Simulation summary

| crystal | symmetry | experiment | theory | volume [Å3/atom] |
|---|---|---|---|---|
| La₆Ga₂₄Sb₂₉ | No. 164 | - | r2SCAN | 30.0 |
| Al2GeTe4 | R-3m | - | HSE06+D3 | 29.5 |
| MgAu2GeTe4 | I-42m | - | r2SCAN | 31.4 |
| ThPt₄Si | No. 191 | - | PBEsol | 17.6 |
| Ag₃Cu₃Cd₃Sb₄S₁₂ | No. 146 | - | r2SCAN | 23.4 |
| Si₃O₆I | No. 12 | - | r2SCAN | 19.7 |
| Ac₂Ge₂O₇ | No. 14 | - | r2SCAN | 14.8 |
| CuBe | No. 194 | CuBe (Pm-3m): volume = 9.82 Å³/atom (diffraction) | r2SCAN | 9.6 |
| Sc₃TiRh₄SbTe₃ | No. 111 | - | r2SCAN | 20.2 |
| RaS | Fm-3m | - | r2SCAN | 36.3 |
| KAgAl₂S₄ | No. 61 | - | r2SCAN+rVV10 | 22.1 |
| W₂B | No. 136 | W2B (I4/mcm): volume = 12.26 Å³/atom (diffraction) | r2SCAN | 13.3 |
| TaNbMo₂C₂N₂ | No. 156 | - | r2SCAN | 10.5 |
| Nb₅O₈F₇ | No. 12 | - | r2SCAN+rVV10 | 15.3 |
| KZn₄As₃ | No. 166 | - | r2SCAN+rVV10 | 21.4 |
| FePtSb2Te2 | P21 | - | r2SCAN | 21.8 |